Calculated properties

At the DFT-PBEsol level, Cu$_4$SrAs$_2$ in R-3m shows a calculated band gap of 0.00 eV. According to r2SCAN+rVV10, In$_3$ZnAsSe$_4$ in P1 has an elongation of the crystal's equilibrium form of 1.11, a flatness of the Wulff polyhedron of 1.04, a Wulff area fraction of the main facet family of 15 % and a particle sphericity from the Wulff construction of 0.94. At the QSGW level, Mg$_2$SeS in P-4m2 shows a calculated band gap of 5.59 eV. According to hybrid DFT (HSE06), NbAl31Bi16Sb16 in C2 has a calculated band gap of 1.35 eV. At the DFT (r2SCAN) level, a (100)-oriented Ti$_7$ZrN$_8$ surface in Fm-3m (remark: on the TiN side of (100), next to N and Ti) shows a dissociation barrier of adsorbed H$_2$ (r2SCAN) of 0.71 eV, an E$_a$(H$_2$(g) dissociative adsorption, r2SCAN) of 0.586 eV, an E$_{FS}$(H$_2$ dissociation, adjacent fragments, r²SCAN) of 0.42 eV and a r2SCAN TS energy for H$_2$ dissociation relative to the gas-phase molecule and clean surface of 0.59 eV. According to BEEF-vdW, ZrGa2 in I41/amd has a net magnetic moment μ of 0.00 μ_B/atom. At the DFT (r2SCAN) level, Fe2Co13 in C2/m shows a volumetric mass density of 8.75 g/cm3, an energy relative to the most stable decomposition products of 5 meV/atom, an E$_{coh}$ per atom of 4.77 eV atom⁻¹ and a density of states at the Fermi level of 0.86 per eV per atom. At the hybrid DFT (HSE06) level, Ca4Hf4O11 in Pm shows a calculated band gap of 1.52 eV. According to DFT (r2SCAN), Al$_{31}$Ba$_{16}$AsO$_{64}$ in P1 has a formation energy from the elements of -3.27 eV atom⁻¹. According to DFT (r2SCAN), InIrLu$_2$ in Fm-3m has a cell volume per atom of 21.2 A^3/atom. At the DFT (r2SCAN) level, CuLaSi in P6$_3$/mmc shows a bulk modulus of 87 GPa. According to DD-r2SCANH with spin-orbit coupling, Ga$_2$Cu$_2$Te$_3$Se in C2 has a calculated band gap of 1.08 eV. At the r2SCAN+U+rVV10 level, a (111)-oriented Ni(NO$_3$)$_2$·2H$_2$O surface in P2$_1$/c shows a surface energy γ of 0.38 J m⁻². According to DFT (r2SCAN), a dilute Li impurity in Ga$_{24}$Co$_{11}$Li in I4/mmm (remark: with the Li on Ga) has a dissolution energy of the dopant of -0.19 eV, a dopant solution enthalpy ΔH$_{sol}$ at the solid solubility limit of 0.35 eV and a solute misfit volume ΔV of -0.3 Å^3. At the the study of adsorption in HSE06 (starting from r2SCAN's structures) level, a (010)-oriented Ni$_3$Y$_2$ surface in Cmce shows a hydrogen adsorption energy calculated with the HSE06 hybrid functional of -0.80 eV, a CO adsorption energy (HSE06) of -2.501 eV and a HSE06 adsorption energy difference E$_{ads}$(H) − E$_{ads}$(CO) of 1.70 eV. At the DFT (r2SCAN) level, the (041) surface of MgPtZn in Cmcm shows a work function of 3.94 eV. At the hybrid DFT (HSE06) level, samarium zirconate in Fd-3m (remark: 4f levels left out) shows a calculated band gap of 4.83 eV. According to DFT (r2SCAN), a dilute Au impurity in Zr$_2$MgN in R-3m has a dilute heat of solution of Au of -0.94 eV, an Au dissolution enthalpy under solute-saturated conditions of 0.79 eV and a change in crystal volume on incorporating a single gold impurity of -7.5 Å^3. At the r2SCAN+rVV10 level, the (10-1) surface of Tl2Te3 in C2/c shows a surface energy γ of 0.30 J m⁻². According to DFT (r2SCAN), the (001) surface of MgAl10O16 in Cm (remark: may be polar) has a surface energy γ of 1.46 J m⁻². At the r2SCANh level, Sn2Nb2O7 in P-1 (no spin) shows a calculated band gap of 2.68 eV. As measured, Sn2Nb2O7 (pyrochlore, cubic, Fd-3m) has a band gap of 2.22 eV (powder, UV-vis diffuse reflectance). At the DFT (r2SCAN) level, Rh$_3$Hf$_2$Sm in P4/mmm shows a bulk modulus of 148 GPa. According to hybrid DFT (HSE06), Cu$_3$SbS$_3$ in P2$_1$2$_1$2$_1$ has a calculated smallest direct gap of 2.10 eV and a calculated E$_g$ (with SOC) of 1.83 eV. When Cu3SbS3 (I-43m) is measured, the band gap is 1.0 eV (approximate). When Cu3SbS3 (phase not stated) is measured, the band gap is 1.83 eV (approximate value). According to DFT (r2SCAN), the (210) surface of Mg3ZnN in Pm-3m has a surface energy γ of 1.14 J m⁻². According to DFT (r2SCAN), IrPdO$_4$ in P2/m (NM calculation) has a volumetric mass density of 9.47 g/cm3, an E$_{coh}$ per atom of 4.47 eV atom⁻¹ and a density of states at the Fermi level of 0.588 per eV per atom. According to the study of a defect (r2SCAN, against HSE06's band edges), Fe at an interstitial site in ScSe$_2$ in C2/m has a ΔH$_f$ of the defect at E$_F$ = E$_{VBM}$ + E$_g$/2 in its most favorable growth limit of 1.15 eV and an interstitial E$_f$ at E$_F$ = E$_g$/2 (elemental chemical potential) of 0.19 eV. At the DFT (r2SCAN) level, Ba2Pt10H in Cmm2 shows a modulus of rigidity (G) of 64 GPa and a Young's modulus E of 168 GPa. At the DFT (r2SCAN) level, IrMo$_3$Zr$_2$ in P6$_3$/mmc shows a net magnetic moment μ of 0.00 μ_B/atom. According to DFT-PBEsol, the (112) surface of Pt2Si in I4/mmm has a surface energy γ of 1.64 J m⁻². At the DFT-PBEsol level, a (210)-oriented orthorhombic magnesium germanium nitride surface shows a surface energy γ of 1.91 J m⁻². At the DFT (r2SCAN) level, GaBa$_3$N$_3$ in P6$_3$/m shows an optical dielectric constant calculated with r2SCAN of 6.81. At the r2SCAN+rVV10 level, In2TeS2 in I41md shows a modulus of rigidity (G) of 13 GPa and a Young's modulus E of 33 GPa.